DFT results

| compound | space group | system | functional | result | experiment |
|---|---|---|---|---|---|
| NbFeGe | P-62m | double counting: fixed, bands: pbesol, kelvin: 600 | PBEsol+DMFT at 600 K with a fixed double counting | share of the density of states projected onto magnetic ions at the poorer gap edge in dynamical mean-field theory (0 if there is no gap or a wide band sets it) 0.00 % | - |
| orthorhombic PdSc2O4 | Cmce | - | r2SCAN meta-GGA | calculated min. direct gap 1.64 eV | - |
| rhombohedral Ti2(CN2)3 | R-3c | (02-21) face | r2SCAN meta-GGA | workfunction 4.3 eV | - |
| orthorhombic Li12AgTi5Si6O29 | Cmm2 | - | r2SCAN meta-GGA | V/N 10 Å³/atom | - |
| Li3AlS2 | P-3m1 | - | r2SCAN meta-GGA | heat of formation -0.8 eV/atom | - |
| Cs4SnGe8 | P1 | - | HSE06 hybrid DFT | calculated VBM–CBM gap 2.1 eV | - |
| CuRu2O6 | Pbcn | - | r2SCAN+U | heat of formation -1.1 eV/atom | - |
| monoclinic MnSc2Se4 | C2/m | - | r2SCAN+rVV10 | maximum magnetic moment on an individual atom 4.35 Bohr magnetons; saturation magnetic polarisation Js 0.00 T; energetic preference for ferromagnetism over the lowest-lying alternative ordering -18.4 meV per magnetic atom | MnSc2Se4 (Fd-3m): ordered moment = 3.57 μB (for Mn, 1.25 K, neutron powder diffraction), saturation moment per atom = 0.6786 μB (single crystal, in a saturating field, 0.5 K, pulsed-field magnetization to 23 T) |
| monoclinic Mg3B6C8 | C2/c | - | HSE06 hybrid DFT | calculated VBM–CBM gap 1.6 eV | - |
| Pd2SnRuTe6 | Pm | - | r2SCAN+rVV10 | V/N 25 Å³/atom | - |
| orthorhombic Be3N2 | Cmc2_1 | - | r2SCAN meta-GGA | V/N 10 Å³/atom | Be3N2 (Ia-3): volume = 6.75 Å³/atom (diffraction) |
| tetragonal Mn2OBr2 | I4/mmm | - | r2SCAN+U+rVV10 | maximum magnetic moment on an individual atom 4.06 Bohr magnetons; saturation magnetic polarisation Js 0.00 T; energetic preference for ferromagnetism over the lowest-lying alternative ordering -106.8 meV per magnetic atom | - |
| tetragonal S4O12 | P-42_1c | - | r2SCAN+D4 | G-modulus 6 GPa; Young's modulus (Y) 16 GPa | - |
| Gd2FeCrO6 | P21/c | - | r2SCAN+U | heat of formation -3.0 eV/atom | - |
| orthorhombic SrLaCuN2 | Cmcm | - | r2SCAN meta-GGA | V/N 18 Å³/atom | - |
| orthorhombic PbMn2F6 | Pmn2_1 | - | r2SCAN+U with spin-orbit coupling | canting angle 0.17 degrees; weak ferromagnetic component of the moment per magnetic ion 0.014 Bohr magnetons | - |
| monoclinic Ni2Au2Se5 | P2_1/m | - | r2SCAN+rVV10 | V/N 21 Å³/atom | - |
| tetragonal Mn2CrO6 | P4_2/mnm | - | r2SCAN meta-GGA | calculated min. direct gap 0.74 eV | - |
| rhombohedral Cu3InO6 | R-3 | - | r2SCAN meta-GGA | V/N 11 Å³/atom | - |
| LaCu3O6 | R-3m | - | r2SCAN meta-GGA | heat of formation -1.3 eV/atom | - |
| monoclinic Cs3FeI3Br2F | Pc | - | r2SCAN+U | mass density 4.01 g/cm³ | - |
| orthorhombic Al2SiO5 | Cmc2_1 | (010) face | r2SCAN meta-GGA | surface energy 1.5 J/m² | - |
| rhombohedral NaTi(CN2)2 | R-3m | (10-11) face | r2SCAN meta-GGA | surface energy 0.5 J/m² | - |
| K3Li2Ti2F11 | C2/m | - | r2SCAN+U | bulk modulus B0 52 GPa | - |